Computed values

hexagonal close-packed Ag
functional: DFT (PBEsol)
mean atomic volume: 16.7 Å^3/atom
experiment: volume 17.81 Å³/atom (diffraction)

RuCuAl4 (space group I422)
functional: DFT (PBEsol)
mean atomic volume: 15.1 Å^3/atom

rhombohedral LaAlO3
functional: MACE-MPA-0+D3(BJ) (machine-learned potential)
mean atomic volume: 10.9 Å^3/atom
experiment: volume 10.85 Å³/atom (diffraction)

orthorhombic CaCu2Pt3 (space group Cmmm)
functional: r2SCAN meta-GGA
mean atomic volume: 16.7 Å^3/atom